Computed values

hafnium nickel aluminum antimonide Hf2Ni2AlSb (I-42d, #122)
functional: GGA-PBEsol
calculated minimum vertical band gap: 0.553 eV

CaWO4 (I41/amd), (100) surface, 3.7 Å film
functional: HSE
calculated minimum vertical band gap: 6.149 eV

cesium beryllium chloride CsBeCl3 (C2/m, #12), (110) facet, 20.9 Å film
functional: PBEsol+D3(BJ)
calculated minimum vertical band gap: 5.339 eV

Rb2ZrCl4Br2 (I4/m), (101) surface, 11.9 Å film
functional: HSE
calculated minimum vertical band gap: 4.596 eV
lab value: bulk Rb2ZrCl4Br2 (alloy, Fm-3m): optical gap = 3.78 eV (optical band gap)

InSbO3 (R-3, #148), two-dimensional (2D) nanosheet, 3 layers
functional: rev-vdW-DF2
calculated minimum vertical band gap: 3.022 eV

gallium titanium oxide Ga2Ti2O7 (P21/c, #14)
functional: WC
calculated minimum vertical band gap: 3.434 eV

ordered AlP0.8As0.2 (Cm, #8)
functional: HSE
calculated minimum vertical band gap: 2.498 eV

ZrF4 (zirconium tetrafluoride) (P21/c, #14)
functional: sX-LDA
calculated minimum vertical band gap: 8.128 eV

Na3Sr3Sb2Bi, (10-10) slab, about 14 Å thick (on the ordered crystal's own axes), with Ca for the outermost Sr
functional: r²SCAN
calculated minimum vertical band gap: 0.958 eV

magnesium cadmium telluride MgCd2Te3 (Cmc21, #36), (110) facet, 9.0 Å film
functional: HSE
calculated minimum vertical band gap: 2.747 eV

HfO2 (hafnium oxide) (Pmn21, #31), (010) facet, 10.2 Å film
functional: r2SCAN-L
calculated minimum vertical band gap: 4.323 eV
lab value: bulk HfO2 (monoclinic, P21/c): smallest direct gap = 5.61 eV (powder, 300 K, diffuse reflectance)

(100) ordered Cd0.6Zn0.4Se0.4Te0.6 surface (Imm2, #44), 4.3 Å film
functional: GGA-PBEsol
calculated minimum vertical band gap: 1.660 eV

cesium calcium indium bromide CsCaInBr6 (P312, #149), (11-20) facet, 14.4 Å film
functional: HSE
calculated minimum vertical band gap: 3.538 eV

thallium mercury chloride TlHgCl3 (Pnma, #62)
functional: HSE
calculated minimum vertical band gap: 3.636 eV
lab value: band gap = 2.74 eV (single crystal, 292 K, optical absorption edge)

Fr2RbNbTe4 (I-42m)
functional: HSEsol
calculated minimum vertical band gap: 1.886 eV

BSe (boron monoselenide) (R-3m, #166)
functional: mTASK
calculated minimum vertical band gap: 3.919 eV

SiSSe (P21/c, #14), two-dimensional (2D) nanosheet, 3 layers
functional: HSE06+D3
remark: doubtful: the cell may not be fully relaxed
calculated minimum vertical band gap: 4.016 eV

SnTeS4 (C2/m, #12), two-dimensional (2D) nanosheet, 5 layers
functional: HSE06+D3
remark: doubtful: the cell may not be fully relaxed
calculated minimum vertical band gap: 1.475 eV

(100) Rb2MgClBr3 surface (Immm, #71), 12.5 Å film
functional: MS-B86bl
calculated minimum vertical band gap: 4.481 eV

HfSn2Se6 (P-31m), sheet, 2 layers
functional: HSE12s
calculated minimum vertical band gap: 1.298 eV

hafnium platinum sulfide HfPt2S6 (R-3, #148), two-dimensional (2D) nanosheet, 1 layer
functional: rVV10
calculated minimum vertical band gap: 1.528 eV

LaSe2 (lanthanum diselenide) (P21/c, #14)
functional: LDA
remark: doubtful: the gap is so narrow that the bands may be crossed or inverted
calculated minimum vertical band gap: 0.431 eV

magnesium beryllium selenide MgBeSe2 (Cm, #8)
functional: r²SCAN
calculated minimum vertical band gap: 3.532 eV

Cd3HgTe4 (P3m1), (11-20) surface, 6.9 Å film
functional: HISS
calculated minimum vertical band gap: 2.575 eV
lab value: Cd0.75Hg0.25Te (alloy, F-43m): optical gap = 1.03 eV (film, electrodeposited, annealed at 300 C, optical absorption)

Sr2Ta2O7 (strontium pyrotantalate) (C2/m, #12), (110) facet, 16.7 Å film
functional: r²SCAN
calculated minimum vertical band gap: 4.567 eV
lab value: bulk Sr2Ta2O7 (Cmcm): band gap = 4.6 eV (powder)

Pb2CdSeTe2 (C2/m), (110) surface, 4.2 Å film
functional: HISS
calculated minimum vertical band gap: 2.279 eV

BeZnS2, (010) film, about 7 Å thick ({110} on the underlying cubic axes)
functional: HSE
calculated minimum vertical band gap: 4.498 eV

foordite tin niobate
functional: HSE03
calculated minimum vertical band gap: 2.611 eV

(11-20) CdGa4Sb4S surface (R3m, #160), 6.4 Å film
functional: HSE
calculated minimum vertical band gap: 1.066 eV

(100) Sc2Se2Te surface (Immm, #71), 7.8 Å film
functional: TM
calculated minimum vertical band gap: 1.090 eV

palladium bismuth selenide PdBiSe (P213, #198), (001) facet, 6.4 Å film
functional: HSE
calculated minimum vertical band gap: 0.796 eV

lithium niobium tungsten oxide LiNbWO6 (P-421m, #113), (100) facet, 4.7 Å film
functional: HSE
calculated minimum vertical band gap: 5.180 eV